Computed values

Au2 Er1 Th1 (Pmma), periodic 1/1 multilayer / PET-OMat-S (machine-learned potential) / Voigt–Reuss–Hill shear modulus 16.87 GPa / Young's modulus E in the Hill approximation 47.61 GPa / νH 0.411 / longitudinal wave velocity of the polycrystalline aggregate 2.917 km s⁻¹ / aggregate shear-wave velocity VS 1.134 km s⁻¹ / ΘD (elastic) 130.7 K
InGaAlAs3 (Pm), 1 + 1 superlattice / PET-OMat-S (machine-learned potential) / Voigt–Reuss–Hill shear modulus 32.58 GPa / Young's modulus E in the Hill approximation 82.08 GPa
Al2 As1 Ga2 P2 Sb1 (P-4), periodic 2/2 multilayer / PET-OMat-S (machine-learned potential) / Voigt–Reuss–Hill shear modulus 39.80 GPa / Young's modulus E in the Hill approximation 99.04 GPa / νH 0.244 / empirically estimated Vickers hardness 6.009 GPa / longitudinal wave velocity of the polycrystalline aggregate 5.438 km s⁻¹ / aggregate shear-wave velocity VS 3.163 km s⁻¹
Ti2TaNbCu2Ru2 (Pmm2), 2 + 2 superlattice / MACE-MPA-0 (machine-learned potential) / Voigt–Reuss–Hill shear modulus 43.77 GPa / Young's modulus E in the Hill approximation 121.1 GPa / νH 0.384 / longitudinal wave velocity of the polycrystalline aggregate 4.904 km s⁻¹ / aggregate shear-wave velocity VS 2.131 km s⁻¹ / ΘD (elastic) 290.2 K
L10 NiPd (P4/mmm), 1 + 1 superlattice / MACE-MPA-0 (machine-learned potential) / Voigt–Reuss–Hill shear modulus 73.61 GPa / Young's modulus E in the Hill approximation 193.7 GPa / νH 0.316 / longitudinal wave velocity of the polycrystalline aggregate 5.138 km s⁻¹ / aggregate shear-wave velocity VS 2.667 km s⁻¹ / ΘD (elastic) 375.6 K
Al1 Ir1 Mo6 (Pm-3), periodic 1/1 multilayer / PET-MAD-S 1.6 (machine-learned potential) / Voigt–Reuss–Hill shear modulus 116.7 GPa / Young's modulus E in the Hill approximation 292.7 GPa / maximum phonon frequency at Γ (simulation cell) 320.3 cm^-1 / νH 0.254 / longitudinal wave velocity of the polycrystalline aggregate 5.714 km s⁻¹ / aggregate shear-wave velocity VS 3.280 km s⁻¹
Ir1 Pd1 (P4/mmm), periodic 1/1 multilayer / PET-OMAD-S (machine-learned potential) / Voigt–Reuss–Hill shear modulus 126.8 GPa / Young's modulus E in the Hill approximation 330.0 GPa / νH 0.301 / longitudinal wave velocity of the polycrystalline aggregate 5.050 km s⁻¹ / aggregate shear-wave velocity VS 2.695 km s⁻¹ / ΘD (elastic) 370.1 K
cubic AlSb / GGA-PBE / Voigt–Reuss–Hill shear modulus 28.75 GPa / Young's modulus E in the Hill approximation 72.26 GPa / single-crystal elastic constant C11 76.50 GPa / single-crystal elastic constant C12 35.96 GPa / single-crystal elastic constant C44 36.35 GPa / νH 0.257 [observed: shear modulus = 33 GPa (polycrystal, 298 K), Young's modulus = 79.4 GPa (zincblende, isotropic polycrystal average), C11 = 89.4 GPa (ZnS type, single crystal, adiabatic), C12 = 44.3 GPa (300 K), C44 = 40.76 GPa, Poisson's ratio = 0.33 (zincblende)]
Ni1 Pd1 Si2 (Pmn21) / MACE-MPA-0 (machine-learned potential) / Voigt–Reuss–Hill shear modulus 66.62 GPa / Young's modulus E in the Hill approximation 175.4 GPa / maximum phonon frequency at Γ (simulation cell) 380.2 cm^-1
Pd1 Pt1 Sr1 (P-4m2), periodic 2/2 multilayer / PET-OMat-S (machine-learned potential) / Voigt–Reuss–Hill shear modulus 38.73 GPa / Young's modulus E in the Hill approximation 102.3 GPa / νH 0.320 / longitudinal wave velocity of the polycrystalline aggregate 3.742 km s⁻¹ / aggregate shear-wave velocity VS 1.923 km s⁻¹ / ΘD (elastic) 234.1 K
Hf2 O8 Si1 Sn1 (P-1), periodic 1/1 multilayer / SevenNet-l3i5+D3(BJ) (machine-learned potential) / Voigt–Reuss–Hill shear modulus 104.9 GPa / Young's modulus E in the Hill approximation 270.3 GPa / maximum phonon frequency at Γ (simulation cell) 804.5 cm^-1 / νH 0.288 / longitudinal wave velocity of the polycrystalline aggregate 6.726 km s⁻¹ / aggregate shear-wave velocity VS 3.669 km s⁻¹
B3 AlAs / GGA-PBEsol / Voigt–Reuss–Hill shear modulus 38.69 GPa / Young's modulus E in the Hill approximation 97.72 GPa / single-crystal elastic constant C11 104.0 GPa / single-crystal elastic constant C12 51.00 GPa / single-crystal elastic constant C44 49.89 GPa / νH 0.263 [observed: shear modulus = 44 GPa, Young's modulus = 116 GPa, C11 = 119.3 GPa (zinc blende, 300 K), C12 = 57.2 GPa (zinc blende, 300 K), C44 = 57.2 GPa (zinc blende, 300 K), Poisson's ratio = 0.26 (zincblende)]